GeSiO4 in Pmn21, +2.4% biaxial strain in the (001) plane | HSE06@PBE | calculated minimum vertical band gap 4.400 eV
AlB2N3 in C2/m, at 1.5 GPa | HSE06@PBE | calculated minimum vertical band gap 4.519 eV
K$_{2}$NaAlAs$_{2}$ in Ibam, #72 | HSE06@PBE | calculated minimum vertical band gap 1.886 eV
lanthanum niobate in I4$_{1}$/a, #88, +1.5% (001) biaxial strain, out-of-plane dimension fixed | HSE06 | calculated minimum vertical band gap 5.714 eV; vs experimental value: unstrained LaNbO4 (monoclinic fergusonite, C2/c): band gap 4.35 eV (powder, UV-vis diffuse reflectance)
SrMgHfZrO6 in No. 25, external pressure of 8 GPa | HSE06@PBE | calculated minimum vertical band gap 4.813 eV
Pb$_{2}$HfTiO$_{6}$ in P4mm, #99 | PBEsol | calculated minimum vertical band gap 2.768 eV
AlB$_{3}$N$_{3}$P in Pmm2, #25 | TPSS | calculated minimum vertical band gap 1.644 eV
GaAlO$_{3}$ in R3c, #161, pressurized to 2.5 GPa | rev-vdW-DF2 | calculated minimum vertical band gap 3.731 eV; vs experimental value: GaAlO3 (alloy, R-3c): band gap 6.45 eV (film, XPS energy-loss onset)
corundum-type Mg$_{4}$Ta$_{2}$O$_{9}$ | HSE06 | calculated minimum vertical band gap 5.896 eV
Cu$_{3}$AgBr$_{4}$ in P-43m, #215, (001) plane strained biaxially by +1% | LDA | calculated minimum vertical band gap 0.216 eV
ordered AlSb$_{0.5}$As$_{0.5}$ in R3m, #160 | HSE06@PBE | calculated minimum vertical band gap 0.958 eV
Hg$_{6}$Si$_{2}$O$_{7}$, free-standing 2D crystal, +2.4% uniaxial strain along the shortest lattice vector, other dimensions fixed | PBE | calculated minimum vertical band gap 2.201 eV
Mg$_{3}$InGaO$_{6}$ in R3m, #160 | PBE | calculated minimum vertical band gap 2.321 eV
In$_{2}$AlAs$_{3}$ in I-4m2, #119 | PBE0@PBE | calculated minimum vertical band gap 1.593 eV
GeSi3O8 in Immm, +3% shear strain between [010] and [001] | AM05 | calculated minimum vertical band gap 3.427 eV
Pb2SSe, sheet | LDA | calculated minimum vertical band gap 1.231 eV